Simulation summary

Compound  Symmetry  Case  expt.  Method  Remark  Result
MnFeNi intermetallic  P3m1  neutral iron-on-manganese antisite defect, 27-atom cell  -  DFT (PBEsol)  doubtful  mean outward NN displacement Δr around the defect 0.004 Å; max. displacement of host atoms 0.019 Å
Pb₂SeS  -  free-standing 2D crystal  -  DFT (PBE)  doubtful: the cell and its end members may not have kept one structure  E_mix (reference: PbSe and PbS sheets of the same type) 9.091 meV/atom
H₂CdO₂  P3̄m1  free-standing 2D crystal, 1 layer  -  PBEsol+D3(BJ)  -  conduction band minimum below the vacuum level 1.92 eV
WMo₃Se₆Te₂  P3m1  bromine atom occupying a tellurium lattice site (site 1 of 2), 1 in 6  -  DFT (PBEsol)  doubtful  total magnetic moment per cell 0.116 μ_B; largest local magnetic moment (spin contribution) 0.026 μ_B
CoSi₂ (cobalt disilicide)  -  slab cut parallel to the (110) plane, about 9 Å thick, with W for the outermost Si  -  DFT (PBEsol)  -  calculated band gap E_g 0.00 eV
zincblende magnesium selenide  F4̄3m  iodine atom occupying a selenium lattice site, 12.5% I  -  PBE+D3(BJ)  doubtful: the moment doesn't fit the electron count, so bands are partly filled on this k-mesh  total magnetic moment per cell 0.747 μ_B; largest local magnetic moment (spin contribution) 0.013 μ_B
CrMn₂O₆ (chromium manganese oxide)  Cmce  free-standing 2D crystal, 2 layers  -  MACE-MPA-0+D3(BJ) (machine-learned potential)  -  energy of cleavage 0.24 J/m²
SnGe₂O₆  C2  -  -  DFT (LDA)  -  atomic volume 13.7 Å³/atom
Zn₃SSeTe  Cm  (010) surface plane, 6.1 Å film  -  DFT (PBE)  -  ionization potential (IP) 5.62 eV
VO₂ (vanadium dioxide)  Pnma  (010) surface plane, 5.7 Å film  -  PBE+U  -  largest local magnetic moment (spin contribution) 1.175 μ_B
ScAgGe (scandium silver germanide)  P6̄2m  (101̄0) surface plane, 15.7 Å film  -  rev-vdW-DF2  doubtful: it includes the strain energy of another functional's geometry  γ_surf 1.55 J/m²
SrGaSiH  P3m1  (112̄0) surface plane, 6.3 Å film  -  HSE06@PBE  -  conduction band minimum below the vacuum level 3.72 eV
Al4As3Sb  Cm  neutral Al vacancy (site 2 of 4), under +1.2% of biaxial strain in the (10-10) plane (on the ordered crystal's own axes), 32-atom cell  -  DFT (PBE)  doubtful  total magnetic moment per cell 0.999 μ_B
VSnO₄ (vanadium tin oxide)  Cmmm  (100) surface plane, 9.7 Å film  -  DFT (PBEsol)  -  average nearest-neighbour interatomic distance 1.907 Å; separation of the film's two opposite outermost atomic planes 9.257 Å; shortest interatomic contact 1.781 Å
rhombohedral SbI3  R-3  sheet, 2 layers  -  SevenNet-0+D3(BJ) (machine-learned potential)  -  energy of cleavage 0.21 J/m²
MgAl2H8  P-3m1  sheet, 2 layers  -  hybrid DFT (HSE06)  -  conduction band minimum below the vacuum level 2.75 eV
HfZrSe₄ (hafnium zirconium selenide)  Pc  -  -  DFT (PBE)  -  cell parameter a 6.420 Å; unit cell dimension b 6.723 Å; cell length c 6.486 Å; crystal density 6.948 g/cm³; average nearest-neighbour interatomic distance 2.656 Å; interaxial angle β in the conventional cell 90.51 °
VCl3  R-3  sheet, 2 layers  -  PBE+D3(BJ)  -  net magnetization 0.50 μB per atom
InGaSSe  R3m  free-standing 2D crystal, 2 layers  -  PBE+D3(BJ)  -  calculated band gap E_g 1.18 eV
InN  F-43m  -  InN (P63mc): volume 15.39 Å³/atom (diffraction)  PET-OMAD-S+D3(BJ) (machine-learned potential)  -  atomic volume 15.2 Å³/atom
Mo₄S₃Te₅  Pm  -  -  hybrid DFT (HSE06)  -  calculated widest band gap in the vicinity of the Fermi level 0.973 eV; calculated energy of the lowest unoccupied state relative to the highest occupied state 0.973 eV
Ge₂CO₂  I4̄m2  free-standing 2D crystal, 2 layers  -  r2SCAN+D3(BJ)  -  average electron effective mass 0.32 m_0
Te₅Se  P2  -  -  DFT (PBE)  doubtful: the gap is so narrow that the bands may be inverted  harmonic average of the effective mass of holes over crystal directions 0.155 m_0
GaAlNP  P3m1  -  -  MS2  doubtful: it includes the strain energy of another functional's geometry  ΔH_f -0.56 eV per atom
W₂MoS₃Se₃  Cm  -  -  rev-vdW-DF2  -  ΔH_f -0.80 eV per atom
TaW₂ intermetallic  Fmmm  (001) surface plane, 20.4 Å film  -  optB86b-vdW  doubtful: it includes the strain energy of another functional's geometry  γ_surf 3.58 J/m²
Zr₄AgCu intermetallic  C2/m  (100) surface plane, 17.1 Å film  -  DFT (r2SCAN)  -  vacuum work function 3.80 eV
Al₅PAs₃Sb  Cm  (010) surface plane, 6.1 Å film  -  DFT (LDA)  -  ionization potential (IP) 5.30 eV
ilmenite-type MnNiO3  R-3  neutral O vacancy, 40-atom cell  -  RPBE  -  total magnetic moment per cell 10 μ_B; largest local magnetic moment (spin contribution) 3.253 μ_B
SrTiO₃ (STO)  P4/mmm  vanadium atom occupying a titanium lattice site, under +1.5% of biaxial strain in the (001) plane, 25% V  -  HSEsol  -  calculated energy of the lowest unoccupied state relative to the highest occupied state 1.831 eV; total magnetic moment per cell 1 μ_B; largest local magnetic moment (spin contribution) 0.758 μ_B
CoNiGeSi  Pmn2₁  (010) surface plane, 5.3 Å film  -  optB86b-vdW  -  DOS within ~0.2 eV of E_F 0.987 states/eV per atom
RuIr intermetallic  Pmmn  (001) surface plane, 4.7 Å film  -  DFT (PBE)  -  average nearest-neighbour interatomic distance 2.590 Å; separation of the film's two opposite outermost atomic planes 3.641 Å; shortest interatomic contact 2.590 Å